According to rMS-RPBEl, Al4CS2O2 (space group #36) has a computed energy gap of 2.11 eV. At the r2SCAN meta-GGA level, ordered Ta0.75Nb0.25W (space group #25) shows a computed energy gap of 0.00 eV. At the HSE06 hybrid DFT level, ZrTiCu (space group #123) shows a computed energy gap of 0.00 eV. According to DFT (PBEsol), YHfPt4Al2 (space group #187) has a computed energy gap of 0.00 eV. As measured, CdSe (P63mc) has a band gap of 1.74 eV (hexagonal). At the HSE06 hybrid DFT level, wurtzite cadmium selenide (space group #186) shows a computed energy gap of 1.56 eV. At the vdW-DF-cx level, Ta5W3 (space group #123) shows a computed energy gap of 0.00 eV. At the DFT-LDA level, YScSi (space group P4/nmm) shows a computed energy gap of 0.00 eV. According to WC, AuAlS2 (space group P2/c) (+2.25% uniaxial strain along [001]) has a computed energy gap of 0.61 eV. According to DFT (PBEsol), LaRhAs (space group #194) has a computed energy gap of 0.00 eV. At the HSE06 hybrid DFT level, Mo4S3SeTe4 (space group #156) (biaxial ε_∥ = -1.6%, (0001) plane) shows a computed energy gap of 0.00 eV. At the HSE06 hybrid DFT level, Ca3Mg (space group #221) shows a computed energy gap of 0.00 eV. According to DFT (PBEsol), In7PAs6 (space group R3m) (at 6 GPa) (remark: doubtful: the gap is so narrow that the bands may be crossed or inverted) has a computed energy gap of 0.14 eV. According to HSE06 hybrid DFT, Cs2Rb2BeAsP (space group R3m) (+1.5% biaxial strain in the (0001) plane) has a computed energy gap of 1.36 eV. According to HSE06 hybrid DFT, ordered SrSe1.5S1.5 (space group #1) has a computed energy gap of 1.76 eV. Experiment gives SiC (4H, P63mc) a band gap of 3.26 eV (below 5 K). At the HISS level, silicon carbide (space group #156) shows a computed energy gap of 3.17 eV. At the DFT (PBEsol) level, Y2Sc2GaN5 (space group #71) shows a computed energy gap of 0.40 eV. According to HSE06+D3(BJ), In3GaTe2Se2 (space group R3m) (+2.25% shear strain between [1-100] and [11-20]) has a computed energy gap of 0.52 eV. At the evGW0@r2SCAN level, AlTe (space group R-3m) (+1.5% biaxial strain in the (0001) plane) shows a computed energy gap of 1.77 eV. At the HSE06+D3(BJ) level, BiTe2 (space group #12) shows a computed energy gap of 0.71 eV. According to HSE06 hybrid DFT, TlGeP (space group #156) (fixed AlGeP cell) has a computed energy gap of 0.76 eV. At the HISS level, V2WIn (space group #123) (fixed Ti2WIn cell) shows a computed energy gap of 0.00 eV. At the r2SCAN meta-GGA level, Rb4KAgTe2H2 (space group #139) shows a computed energy gap of 1.15 eV. At the HSE06+D3(BJ) level, HfZr3Se6Te2 (space group P3m1) (+0.75% biaxial strain in the (0001) plane) shows a computed energy gap of 0.00 eV. In experiments on Ga2AlN3 (alloy, P63mc), the band gap is 4.09 eV (film, photoluminescence peak). According to LC-ωPBE, Ga2AlN3 (space group #119) has a computed energy gap of 9.30 eV. According to HSE06 hybrid DFT, ilmenite-type ZnMnO3 has a computed energy gap of 3.45 eV. At the r2SCAN meta-GGA level, LiGaH (space group #166) shows a computed energy gap of 0.65 eV. At the LAK level, Ti2MoAl (space group #225) shows a computed energy gap of 0.00 eV. At the EV93 level, ZrSnO4 (space group #65) shows a computed energy gap of 2.59 eV. At the HSE06 hybrid DFT level, normal spinel zinc orthostannate shows a computed energy gap of 2.38 eV. According to DFT (PBEsol), BeZn2Se3 (space group #156) (P = 1 GPa) has a computed energy gap of 1.88 eV. In experiments on SnS2 (P-3m1), the band gap is 2.1 eV (n-type). At the HSE06+D3(BJ) level, 2H-tin(IV) sulfide ([0001], [11-20] shear strain component = +1.2%) shows a computed energy gap of 2.33 eV. According to HSE06 hybrid DFT, Hf3VC2Si2 (space group #156) has a computed energy gap of 0.00 eV.